## intermetallic MnZnGa [P4/nmm]
r²SCAN results
mean atomic volume: 15 Å^3/atom

## intermetallic Y₆Co₁₃Cu₅ [R3̄m]
PBEsol results
remark: the magnetic order is undecided
net spin moment: 0.5 μB/atom

## BaAcMgNbO₆ [F4̄3m]
r²SCAN results
shear modulus: 91.4 GPa
Young's modulus E: 228 GPa

## zinc blende LiI
r²SCAN results
shear modulus: 6 GPa
Young's modulus E: 15 GPa
measured: LiI (NaCl structure, Fm-3m): shear modulus = 10.89 GPa (polycrystal, 298 K, Voigt-Reuss-Hill average of single-crystal constants, from single-crystal elastic constants), Young's modulus = 27.45 GPa (polycrystal, 298 K, Voigt-Reuss-Hill average of single-crystal constants, from single-crystal elastic constants)

## CuSi₂O₅ [Pmma]
r²SCAN+U results
remark: the magnetic order is undecided
maximum local magnetic moment: 0.75 μ_B
magnetization: 0.12 T
energy gain of the FM state over the most stable alternative spin configuration: 0.0 meV per magnetic atom

## GaVO3 [P-1]
r²SCAN+U results
net spin moment: 0.0 μB/atom

## Y₂TiO₅(O₂) [P1̄]
r²SCAN+rVV10 results
formation energy from the elements: -3.0 eV/atom

## cesium titanium oxide Cs₄₅Ti₃O₂₈ [R3]
r²SCAN+U results
mean atomic volume: 34 Å^3/atom

## Mn2GaPo [I4/mmm]
r²SCAN with spin-orbit coupling, self-consistent results
MCA constant K from self-consistent r2SCAN calculations: -6.33 MJ/m³
MCA energy per magnetic atom calculated self-consistently with r²SCAN: -1.742 meV

## lithium strontium copper telluride Li₃SrCuTe₃ [R3m]
HSE06 results
calculated minimum direct band gap: 2.60 eV

## Mn5S8 [P-4]
r²SCAN+rVV10 results
ρ: 3.64 g/cm3
energy above the convex hull of competing phases: 205 meV/atom
E_coh: 3.91 eV/atom
density of states at the Fermi level: 0.31 per eV per atom

## copper rhodium sulfide CuRhS₂ [P3m1], (011̄1) surface
r²SCAN results
E_surf: 0.6 J/m2

## Li6Ca14P6SI14 [P-3]
diffusion Monte Carlo on cohesion (with LDA's fixed nodes) results
DMC cohesive energy: 3.51 eV/atom

## cobalt gold oxide CoAuO₂ [P6₃/mmc]
HSE06 results
calculated minimum direct band gap: 2.40 eV

## copper molybdenum oxide Cu₅MoO₄ [P1̄]
r²SCAN results
calculated energy gap: 0.0 eV

## Ga2RuO5 [C2/c]
r²SCAN results
ρ: 6.49 g/cm3
energy above the convex hull of competing phases: 71 meV/atom
E_coh: 4.95 eV/atom

## molybdenum silicide MoSi₃ [P4₂/mnm]
r²SCAN results
net spin moment: 0.0 μB/atom

## Pb3(PO4)2 [C2/c]
r²SCANh results
mean atomic volume: 15 Å^3/atom
measured: volume = 13.91 Å³/atom (298 K, diffraction)

## CaSn2P2 [R-3m]
rev-vdW-DF2 results
ρ: 4.58 g/cm3
density of states at the Fermi level: 0.082 per eV per atom

## palladium titanium oxide Pd₂TiO₆ [Cmmm], (110) surface
r²SCAN results
E_surf: 1.4 J/m2

## Zn3Mo2N4 [R-3m]
r²SCAN results
mean atomic volume: 11 Å^3/atom

## Hf2MnCo [P4/mmm]
r²SCAN results
ρ: 12.56 g/cm3
energy above the convex hull of competing phases: 62 meV/atom
E_coh: 5.42 eV/atom
density of states at the Fermi level: 0.45 per eV per atom

## Li₆SbOF [F4̄3m]
r²SCAN+rVV10 results
net spin moment: 0.0 μB/atom

## Ba2Mn2BeAs2Te2 [P-4m2]
r²SCAN+rVV10 results
mean atomic volume: 26 Å^3/atom

## BaZnSbTe4 [P-1]
r²SCAN results
mean atomic volume: 36 Å^3/atom

## SrSc₂SiO₆ [Cmc2₁]
r²SCAN results
mean atomic volume: 13 Å^3/atom

## barium zinc titanium nitride BaZnTi₂N₄ [P2₁3]
r²SCAN results
net spin moment: 0.0 μB/atom

## infinite-layer SrFeO₂ [P4/mmm]
r²SCAN+U results
net spin moment: 0.0 μB/atom

## TcN [Pm-3m]
HSE06 results
calculated energy gap: 0.0 eV

## NiTe [R3m]
r²SCAN+rVV10 results
formation energy from the elements: -0.2 eV/atom
measured: NiTe (P63/mmc): formation enthalpy = -39 kJ/mol (298 K)

## cobalt copper germanide Co₂CuGe₂ [Pmma]
r²SCAN results
net spin moment: 0.2 μB/atom

## tungsten germanide WGe₂ [I4/mmm], (103) surface
r²SCAN results
E_vac − E_F: 4.5 eV